Relaxed structures from a DFT study of interstitial Al in MoO3 (Pnma)

They can include metastable forms and reference structures, such as a clean host or a free molecule. Learned potentials proposed many of the starting structures, and made any amorphous part.

A periodic cell (AlMo32O96, charge +1), relaxed in DD-RSH-CAM with forces of up to 0.17 eV/Å left:
129
Lattice="0 7.3568 -7.8071 0 -7.3568 -7.8071 -13.7642 0 0" pbc="T T T"
O -5.977 -0.952 -13.741
O -1.205 -0.926 -13.727
O -3.781 0.811 -13.693
O -7.8 0.929 -13.659
O -9.929 -0.921 -13.554
Mo -5.4 0.819 -13.611
O -12.568 0.923 -13.588
Mo -8.31 -0.91 -13.389
Mo -1.379 -0.923 -12.036
Mo -1.383 2.759 -12.038
O -5.661 -2.798 -11.774
O -2.999 -0.939 -11.822
O -5.656 0.907 -11.823
O -3.006 2.759 -11.833
O -0.871 -2.761 -11.724
O -12.883 -0.921 -11.689
O -8.089 -0.919 -11.7
O -0.879 0.919 -11.728
O -12.896 2.759 -11.686
O -8.15 2.759 -11.656
O -10.762 -2.787 -11.582
O -10.761 0.938 -11.591
Mo -12.386 -2.759 -11.375
Mo -12.381 0.922 -11.377
Mo -5.449 -2.688 -10.055
O -3.833 -2.674 -9.892
Mo -5.441 0.948 -9.871
O -3.825 0.938 -9.879
O -5.958 2.759 -9.862
Mo -5.441 4.571 -9.862
O -3.825 4.58 -9.878
O -1.226 -4.598 -9.81
O -7.836 -2.782 -9.825
O -6.007 -0.937 -9.812
O -1.202 -0.919 -9.824
O -7.792 0.928 -9.764
O -1.201 2.759 -9.83
O -7.792 4.59 -9.763
Mo -8.382 -4.598 -9.654
O -5.958 -4.599 -9.671
O -12.569 -2.758 -9.686
O -9.918 -0.903 -9.674
O -12.559 0.918 -9.687
O -12.56 4.6 -9.687
O -9.997 -4.598 -9.595
O -9.934 2.759 -9.618
Mo -8.301 -0.912 -9.484
Mo -8.317 2.759 -9.462
Mo -1.41 -4.598 -8.124
Mo -1.387 -0.917 -8.134
Mo -1.379 2.759 -8.14
Mo -1.387 6.435 -8.134
O -7.919 -4.598 -7.891
O -3.038 -4.598 -7.914
O -3.008 -0.893 -7.926
O -5.642 0.939 -7.918
O -3.001 2.759 -7.933
O -5.64 4.578 -7.915
O -3.008 6.411 -7.926
O -0.895 -6.435 -7.819
O -5.664 -6.278 -7.803
O -12.903 -4.598 -7.786
Al -6.109 -4.597 -7.822
O -5.664 -2.916 -7.806
O -0.895 -2.761 -7.818
O -12.9 -0.922 -7.78
O -8.105 -0.938 -7.79
O -0.873 0.923 -7.825
O -12.886 2.759 -7.783
O -8.087 2.759 -7.764
O -0.873 4.594 -7.825
O -12.9 6.439 -7.78
O -8.105 6.455 -7.79
O -10.773 -6.443 -7.686
O -10.773 -2.753 -7.686
O -10.764 0.908 -7.682
O -10.764 4.61 -7.683
Mo -12.393 -6.436 -7.471
Mo -12.393 -2.76 -7.471
Mo -12.385 0.917 -7.471
Mo -12.385 4.6 -7.471
Mo -5.465 0.946 -6.145
Mo -5.463 4.571 -6.138
O -5.983 -4.597 -5.977
O -3.852 0.949 -5.98
O -3.85 4.568 -5.977
O -1.209 -4.598 -5.922
O -7.8 -2.768 -5.852
O -3.783 -2.65 -5.886
O -5.98 -0.888 -5.934
O -1.205 -0.913 -5.92
O -7.792 0.933 -5.873
O -6.01 2.757 -5.948
O -1.214 2.759 -5.921
O -7.791 4.584 -5.872
O -9.913 -4.598 -5.807
O -12.567 -2.762 -5.781
Mo -5.402 -2.659 -5.799
O -12.561 0.922 -5.781
O -9.913 2.759 -5.789
O -12.561 4.596 -5.781
O -9.929 -0.919 -5.747
Mo -8.31 -0.93 -5.582
Mo -8.302 2.759 -5.604
Mo -8.308 -4.598 -5.54
Mo -1.379 -0.916 -4.229
Mo -1.384 2.759 -4.231
O -5.655 -2.745 -4.015
O -3 -0.899 -4.015
O -5.661 0.957 -3.967
O -3.004 2.758 -4.009
O -0.879 -2.758 -3.922
O -12.883 -0.919 -3.881
O -8.089 -0.92 -3.892
O -0.871 0.922 -3.917
O -12.9 2.759 -3.875
O -8.129 2.758 -3.859
O -10.761 -2.777 -3.783
O -10.762 0.948 -3.775
Mo -12.381 -2.761 -3.57
Mo -12.386 0.92 -3.568
Mo -5.45 0.849 -2.25
O -3.834 0.836 -2.084
O -6.008 -0.901 -2.002
O -1.202 -0.92 -2.016
O -7.835 0.943 -2.017
O -9.918 -0.935 -1.866
O -12.568 0.919 -1.879
Mo -8.301 -0.927 -1.676

A periodic cell (AlMo32O96, charge +1), relaxed in DD-RSH-CAM with forces of up to 0.20 eV/Å left:
129
Lattice="0 7.3568 -7.8071 0 -7.3568 -7.8071 -13.7642 0 0" pbc="T T T"
O -5.98 -0.969 -13.735
O -1.201 -0.926 -13.728
O -3.768 0.809 -13.707
O -7.804 0.926 -13.661
Mo -5.387 0.819 -13.635
O -12.568 0.922 -13.588
O -9.933 -0.925 -13.548
Mo -8.314 -0.908 -13.386
Mo -1.377 -0.923 -12.038
Mo -1.383 2.759 -12.04
O -5.65 0.917 -11.872
O -5.668 -2.803 -11.765
O -2.998 -0.943 -11.827
O -3.007 2.759 -11.839
O -0.869 -2.761 -11.724
O -12.882 -0.92 -11.688
O -8.089 -0.921 -11.697
O -0.88 0.919 -11.729
O -12.897 2.759 -11.687
O -8.157 2.759 -11.66
O -10.76 -2.787 -11.58
O -10.759 0.938 -11.59
Mo -12.384 -2.759 -11.375
Mo -12.379 0.922 -11.377
Mo -5.458 -2.687 -10.061
O -3.84 -2.671 -9.888
Mo -5.425 0.949 -9.909
O -3.81 0.923 -9.896
O -6.019 2.759 -9.872
Mo -5.424 4.569 -9.903
O -3.809 4.595 -9.895
O -1.222 -4.598 -9.812
O -7.841 -2.786 -9.818
O -6.022 -0.95 -9.795
O -1.203 -0.918 -9.824
O -7.79 0.917 -9.76
O -1.203 2.759 -9.831
O -7.79 4.601 -9.759
O -5.96 -4.599 -9.664
O -12.568 -2.758 -9.686
O -9.919 -0.904 -9.672
O -12.558 0.919 -9.687
O -12.558 4.599 -9.687
O -10.01 -4.598 -9.586
Mo -8.395 -4.598 -9.647
O -9.906 2.759 -9.618
Mo -8.302 -0.912 -9.476
Mo -8.286 2.759 -9.453
Mo -1.406 -4.598 -8.126
Mo -1.385 -0.916 -8.135
Mo -1.379 2.759 -8.141
Mo -1.385 6.433 -8.135
O -7.929 -4.598 -7.886
O -3.035 -4.598 -7.916
O -3.006 -0.888 -7.924
O -5.637 0.96 -7.893
O -3.003 2.759 -7.933
O -5.636 4.557 -7.89
O -3.006 6.406 -7.924
O -0.894 -6.436 -7.82
O -5.666 -6.279 -7.789
O -12.903 -4.598 -7.786
Al -6.12 -4.597 -7.827
O -5.666 -2.917 -7.794
O -0.894 -2.76 -7.82
O -12.899 -0.921 -7.781
O -8.108 -0.937 -7.781
O -0.872 0.924 -7.826
O -12.887 2.759 -7.784
O -8.074 2.759 -7.751
O -0.872 4.593 -7.826
O -12.899 6.438 -7.781
O -8.108 6.455 -7.78
O -10.772 -6.445 -7.683
O -10.772 -2.751 -7.684
O -10.761 0.911 -7.682
O -10.762 4.607 -7.683
Mo -12.392 -6.436 -7.471
Mo -12.392 -2.76 -7.471
Mo -12.382 0.918 -7.472
Mo -12.382 4.599 -7.472
Mo -5.471 0.954 -6.16
Mo -5.47 4.563 -6.156
O -5.982 -4.597 -5.989
O -3.86 0.953 -5.965
O -3.858 4.563 -5.962
O -1.206 -4.598 -5.924
O -7.804 -2.765 -5.854
O -3.769 -2.648 -5.901
O -5.982 -0.871 -5.929
O -1.201 -0.913 -5.921
O -7.787 0.935 -5.87
O -6.015 2.758 -5.88
O -1.213 2.759 -5.921
O -7.787 4.582 -5.869
O -9.917 -4.598 -5.809
O -12.567 -2.761 -5.78
Mo -5.389 -2.659 -5.826
O -12.559 0.922 -5.781
O -9.918 2.759 -5.785
O -12.559 4.595 -5.781
O -9.932 -0.914 -5.742
Mo -8.314 -0.932 -5.578
Mo -8.306 2.759 -5.597
Mo -8.311 -4.598 -5.541
Mo -1.377 -0.916 -4.231
Mo -1.382 2.759 -4.231
O -5.649 -2.755 -4.065
O -2.998 -0.896 -4.02
O -5.668 0.961 -3.959
O -3.002 2.758 -4.007
O -0.88 -2.758 -3.922
O -12.882 -0.919 -3.881
O -8.089 -0.918 -3.89
O -0.869 0.922 -3.917
O -12.899 2.759 -3.875
O -8.142 2.758 -3.852
O -10.759 -2.777 -3.783
O -10.76 0.948 -3.773
Mo -12.379 -2.761 -3.57
Mo -12.384 0.92 -3.568
Mo -5.459 0.848 -2.257
O -3.842 0.832 -2.08
O -6.023 -0.889 -1.985
O -1.203 -0.921 -2.017
O -7.84 0.946 -2.01
O -9.918 -0.934 -1.864
O -12.568 0.919 -1.879
Mo -8.302 -0.927 -1.668
